{"compound": "trigonal Ti2SnPtS8", "space_group": "P3m1", "method": "r²SCAN+rVV10", "a-axis lattice constant [Å]": 3.516, "c [Å]": 22.73, "calculated density [g/cm3]": 4.544, "average nearest-neighbour interatomic distance [Å]": 2.452}
{"compound": "Sc2CoRh3Sn2", "space_group": "Fmmm", "system": "-1.5% uniaxial strain along [100]", "method": "r²SCAN", "a-axis lattice constant [Å]": 6.889, "cell parameter along the b axis [Å]": 8.568, "c [Å]": 8.702, "calculated density [g/cm3]": 8.988, "average nearest-neighbour interatomic distance [Å]": 2.748, "min. Rh–1NN distance [Å]": 2.748}
{"compound": "monoclinic Pb2Sn2HgS5", "space_group": "Cm", "system": "ε_biax = +1% in the (001) plane", "method": "HSE06", "a-axis lattice constant [Å]": 7.434, "cell parameter along the b axis [Å]": 4.249, "c [Å]": 16.67, "calculated density [g/cm3]": 6.390, "average nearest-neighbour interatomic distance [Å]": 2.639, "min. S–1NN distance [Å]": 2.368}
{"compound": "tetragonal Fe4Co2PdNi", "space_group": "P4mm", "system": "uniaxially strained by +2% along [110]", "method": "GGA-PBEsol", "a-axis lattice constant [Å]": 2.701, "c [Å]": 12.71, "calculated density [g/cm3]": 9.069, "average nearest-neighbour interatomic distance [Å]": 2.442, "min. Co–1NN distance [Å]": 2.377, "longest Co–neighbour distance in the first coordination sphere [Å]": 2.892}
{"compound": "tetragonal Ru3ZnSi2", "space_group": "P4/mmm", "system": "under an applied pressure of 9 GPa", "method": "r²SCAN", "a-axis lattice constant [Å]": 2.887, "c [Å]": 8.857, "calculated density [g/cm3]": 9.555, "average nearest-neighbour interatomic distance [Å]": 2.474, "min. Zn–1NN distance [Å]": 2.608, "longest Zn–neighbour distance in the first coordination sphere [Å]": 2.934}
{"compound": "rhombohedral ZnSnCl6", "space_group": "R-3", "method": "HSE06", "a-axis lattice constant [Å]": 6.232, "c [Å]": 16.84, "calculated density [g/cm3]": 3.490, "average nearest-neighbour interatomic distance [Å]": 2.458, "min. Sn–1NN distance [Å]": 2.454, "longest Sn–neighbour distance in the first coordination sphere [Å]": 2.454}
{"compound": "rhombohedral MoSi4C5", "space_group": "R3m", "system": "ε_biax = +1% in the (0001) plane", "method": "r²SCAN", "a-axis lattice constant [Å]": 3.122, "c [Å]": 39.20, "calculated density [g/cm3]": 4.040, "average nearest-neighbour interatomic distance [Å]": 1.912, "min. Si–1NN distance [Å]": 1.897, "longest Si–neighbour distance in the first coordination sphere [Å]": 1.914}
{"compound": "trigonal Hf2W7", "space_group": "P-3m1", "system": "ε_biax = -2% in the (0001) plane", "method": "r²SCAN", "a-axis lattice constant [Å]": 4.472, "c [Å]": 8.565, "calculated density [g/cm3]": 18.40, "average nearest-neighbour interatomic distance [Å]": 2.733, "min. Hf–1NN distance [Å]": 2.748, "longest Hf–neighbour distance in the first coordination sphere [Å]": 3.203}
{"compound": "monoclinic VReSe3Te", "space_group": "Pm", "method": "r²SCAN+D3(BJ)", "a-axis lattice constant [Å]": 5.977, "cell parameter along the b axis [Å]": 3.283, "c [Å]": 6.541, "calculated density [g/cm3]": 7.783, "average nearest-neighbour interatomic distance [Å]": 2.511, "β (conventional cell) [°]": 90.27}
{"compound": "rock salt BaS", "space_group": "Fm-3m", "method": "GGA-PBEsol", "a-axis lattice constant [Å]": 6.343, "calculated density [g/cm3]": 4.410, "average nearest-neighbour interatomic distance [Å]": 3.171, "min. S–1NN distance [Å]": 3.171, "longest S–neighbour distance in the first coordination sphere [Å]": 3.171, "measured": "a = 6.389 Å (experiment), density 4.25 g/cm³ (cubic, 298 K)"}
{"compound": "trigonal Y3PSb2", "space_group": "P-3m1", "system": "ε_biax = -0.75% in the (0001) plane", "method": "r²SCAN", "a-axis lattice constant [Å]": 4.208, "c [Å]": 10.62, "calculated density [g/cm3]": 5.518, "average nearest-neighbour interatomic distance [Å]": 2.974, "min. P–1NN distance [Å]": 2.889, "longest P–neighbour distance in the first coordination sphere [Å]": 2.889}
{"compound": "SnSi8C", "space_group": "R3m", "system": "at 9 GPa", "method": "r²SCAN", "a-axis lattice constant [Å]": 3.668, "c [Å]": 45.94, "calculated density [g/cm3]": 3.307, "average nearest-neighbour interatomic distance [Å]": 2.191, "min. Si–1NN distance [Å]": 1.858, "longest Si–neighbour distance in the first coordination sphere [Å]": 2.493}
{"compound": "MnPtNi4", "space_group": "Cmmm", "method": "r²SCAN", "a-axis lattice constant [Å]": 3.638, "cell parameter along the b axis [Å]": 10.75, "c [Å]": 3.653, "calculated density [g/cm3]": 11.27, "average nearest-neighbour interatomic distance [Å]": 2.491}
{"compound": "triclinic Cr4Al11", "space_group": "P-1", "system": "uniaxially strained by +1.2% along [100]", "method": "GGA-PBEsol", "a-axis lattice constant [Å]": 5.098, "cell parameter along the b axis [Å]": 5.098, "c [Å]": 8.853, "calculated density [g/cm3]": 3.853, "average nearest-neighbour interatomic distance [Å]": 2.502, "min. Al–1NN distance [Å]": 2.451}
{"compound": "antifluorite Li2O", "method": "GGA-PBEsol", "a-axis lattice constant [Å]": 4.577, "calculated density [g/cm3]": 2.070, "average nearest-neighbour interatomic distance [Å]": 1.982, "measured": "a = 4.62 Å (fluorite, X-ray diffraction), density 2.013 g/cm³ (CaF2 type)"}
{"compound": "tetragonal HfTi4N5", "space_group": "I4/mmm", "system": "uniaxially strained by +2.25% along [110]", "method": "r²SCAN", "a-axis lattice constant [Å]": 3.074, "c [Å]": 21.46, "calculated density [g/cm3]": 7.207, "average nearest-neighbour interatomic distance [Å]": 2.090, "min. Ti–1NN distance [Å]": 2.053, "longest Ti–neighbour distance in the first coordination sphere [Å]": 2.267}
{"compound": "CsRbNbCl4Br2", "space_group": "I-4m2", "system": "+1.5% uniaxial strain along [001]", "method": "r²SCAN", "a-axis lattice constant [Å]": 7.338, "c [Å]": 10.52, "calculated density [g/cm3]": 3.592, "average nearest-neighbour interatomic distance [Å]": 2.732, "min. Cs–1NN distance [Å]": 3.669, "longest Cs–neighbour distance in the first coordination sphere [Å]": 3.699}
{"compound": "rhombohedral Y2Ga2Se", "space_group": "R-3m", "system": "ε_biax = +1.5% in the (0001) plane", "method": "r²SCAN", "a-axis lattice constant [Å]": 4.172, "c [Å]": 22.62, "calculated density [g/cm3]": 5.791, "average nearest-neighbour interatomic distance [Å]": 2.771, "min. Ga–1NN distance [Å]": 2.483, "longest Ga–neighbour distance in the first coordination sphere [Å]": 2.483}
{"compound": "hexagonal CeNi2Al3", "space_group": "P6/mmm", "method": "GGA-PBEsol", "a-axis lattice constant [Å]": 5.232, "c [Å]": 4.000, "calculated density [g/cm3]": 5.927, "average nearest-neighbour interatomic distance [Å]": 2.592, "measured": "a = 5.28, c = 4.04 Å (CaCu5 type superstructure)"}
{"compound": "tetragonal TiNb4", "space_group": "I4/m", "method": "r²SCAN", "a-axis lattice constant [Å]": 7.344, "c [Å]": 3.300, "calculated density [g/cm3]": 7.827, "average nearest-neighbour interatomic distance [Å]": 2.810, "min. Ti–1NN distance [Å]": 2.889, "longest Ti–neighbour distance in the first coordination sphere [Å]": 3.300}
{"compound": "tetragonal HfFe4Al8", "space_group": "I4/mmm", "system": "under an applied pressure of 5 GPa", "method": "GGA-PBEsol", "a-axis lattice constant [Å]": 8.403, "c [Å]": 4.871, "calculated density [g/cm3]": 5.965, "average nearest-neighbour interatomic distance [Å]": 2.501, "min. Al–1NN distance [Å]": 2.445, "longest Al–neighbour distance in the first coordination sphere [Å]": 3.103}
{"compound": "tetragonal KNa2VO4", "space_group": "I-42m", "method": "HSE06", "a-axis lattice constant [Å]": 5.728, "c [Å]": 7.462, "calculated density [g/cm3]": 2.713, "average nearest-neighbour interatomic distance [Å]": 1.995}
{"compound": "rhombohedral In3Ga4P4As3", "space_group": "R3m", "system": "ε_biax = -3% in the (0001) plane", "method": "HSE06", "a-axis lattice constant [Å]": 3.949, "calculated density [g/cm3]": 5.053, "average nearest-neighbour interatomic distance [Å]": 2.428}
{"compound": "trigonal PtAuPb2", "space_group": "P-3m1", "method": "r²SCAN", "a-axis lattice constant [Å]": 4.491, "c [Å]": 5.506, "calculated density [g/cm3]": 13.92, "average nearest-neighbour interatomic distance [Å]": 2.818, "shortest interatomic distance involving Au [Å]": 2.753}